Calculated properties

Task: estimate the r²SCAN result for MgMn6Ge6 in Immm.
Answer: magnetic moment 0.00 μB per atom
Measurements on MgMn6Ge6 (P6/mmm) find a saturation moment per atom of 0.9385 μB (polycrystal, in a saturating field, 5 K, magnetisation at 9 T).

Q: What does r2SCAN+rVV10 give for VNbCTe2 in P3m1, no. 156?
A: The magnetic moment is 0.00 μB per atom.

Q: What does r²SCAN give for Mn4YB in P6/mmm, no. 191?
A: The magnetic moment is 0.81 μB per atom.

Q: What does r²SCAN give for FeN in Pmmn, no. 59?
A: The magnetic moment is 0.00 μB per atom.

Task: estimate the r²SCAN result for Co2Y5Si in I4/mcm, no. 140.
Answer: magnetic moment 0.00 μB per atom

Q: What does r2SCAN+rVV10 give for Ba3SnN in P63/mmc?
A: The magnetic moment is 0.16 μB per atom.

Q: What does r2SCAN+U give for NpUBa2O6 in P-1, no. 2?
A: The magnetic moment is 0.50 μB per atom.

Q: What does r2SCAN+U give for Co2P2O7 in P-1, no. 2?
A: The magnetic moment is 0.00 μB per atom.

Task: estimate the r²SCAN result for CrRhAl5 in P4/mmm.
Answer: magnetic moment 0.45 μB per atom

Q: What does r²SCAN give for In3CoY3Si2 in P-62m, no. 189?
A: The magnetic moment is 0.00 μB per atom.

Task: estimate the r2SCAN+rVV10 result for NaAg2TcCl8 in P2/m.
Answer: magnetic moment 0.00 μB per atom

Task: estimate the r2SCAN+U result for NpSr2Na2O6 in C2/m, no. 12.
Answer: magnetic moment 0.09 μB per atom

Task: estimate the r2SCAN+rVV10 result for RbCuTiTe2Se in P21/m.
Answer: magnetic moment 0.01 μB per atom

Task: estimate the r²SCAN result for FeLa2Ge2 in C2/m, no. 12.
Answer: magnetic moment 0.00 μB per atom

Q: What does r2SCAN+U give for CrP3O9 in C2/c, no. 15?
A: The magnetic moment is 0.00 μB per atom.

Task: estimate the r²SCAN result for gamma-Zn11Co2.
Answer: magnetic moment 0.11 μB per atom